Simulation summary

Ac4OsCI2 (P-3m1) / r2SCAN meta-GGA / bulk modulus: 41 GPa
Ba2NbVO6 (I4/mmm) / r2SCAN+U / bulk modulus: 165 GPa
TiAuTl (F-43m) / r2SCAN meta-GGA / bulk modulus: 111 GPa
SiO(O2) (C2/c) / r2SCAN meta-GGA / bulk modulus: 51 GPa
La8LuSc5Al2O24 (P-1) / r2SCAN meta-GGA / bulk modulus: 169 GPa
Cs4BaSr3Sb3AsO12 (P3) / r2SCAN meta-GGA / bulk modulus: 34 GPa
CaTiTa3V2Co2Ru4Sb7 (P1) / r2SCAN meta-GGA / bulk modulus: 120 GPa
PbSiAsO6 (P312) / r2SCAN+rVV10 / bulk modulus: 163 GPa
V2O3F (Pmma) / r2SCAN+U / bulk modulus: 174 GPa
Sc2MgIr2Sb2 (I-42d) / r2SCAN meta-GGA / bulk modulus: 130 GPa
MnCoNi2 (P4/mmm) / r2SCAN meta-GGA / bulk modulus: 174 GPa
AcN (Fm-3m) / r2SCAN meta-GGA / bulk modulus: 112 GPa
tetragonal V5Si3 / r2SCAN meta-GGA / bulk modulus: 208 GPa
Ti2Nb2Te (P4/nmm) / r2SCAN+rVV10 / bulk modulus: 73 GPa
Ni4Nb2O9 (Pnna) / r2SCAN+U / bulk modulus: 185 GPa
B2NOF7 (P1) / r2SCAN+rVV10 / bulk modulus: 17 GPa
MgZn2-type KAu2 / r2SCAN meta-GGA / bulk modulus: 62 GPa
Pd9In7Se4 (R-3m) / r2SCAN+rVV10 / bulk modulus: 97 GPa
Li4IrGa2 (R-3m) / r2SCAN meta-GGA / bulk modulus: 49 GPa
MgHfZr (I4mm) / r2SCAN meta-GGA / bulk modulus: 68 GPa
MoIr (P-6m2) / r2SCAN meta-GGA / bulk modulus: 329 GPa
TiGe7O16 (P2) / r2SCAN meta-GGA / bulk modulus: 258 GPa
ScMn (P4/mmm) / r2SCAN meta-GGA / bulk modulus: 62 GPa
Mg2NiO3 (P63/mmc) / r2SCAN+U / bulk modulus: 179 GPa
MgBeC (P4/nmm) / r2SCAN+rVV10 / bulk modulus: 146 GPa
Pb2Ce2N2Se3 (R-3m) / r2SCAN meta-GGA / bulk modulus: 74 GPa
InGa3N4 (I-42m) / r2SCAN meta-GGA / bulk modulus: 180 GPa
Ta9IrSb2 (P-3c1) / r2SCAN+rVV10 / bulk modulus: 218 GPa
HfTiO4 (P21212) / r2SCAN+rVV10 / bulk modulus: 221 GPa; vs observed: HfTiO4 (columbite-type (alpha-PbO2), disordered cations, Pbcn): bulk modulus 147 GPa (ceramic, 300 K, high-pressure x-ray diffraction)
CaNdO2 (I41/amd) / r2SCAN meta-GGA / bulk modulus: 132 GPa
CaYTe2 (Fd-3m) / r2SCAN meta-GGA / bulk modulus: 52 GPa
ZnSc8Hf6N15 (C2/m) / r2SCAN meta-GGA / bulk modulus: 233 GPa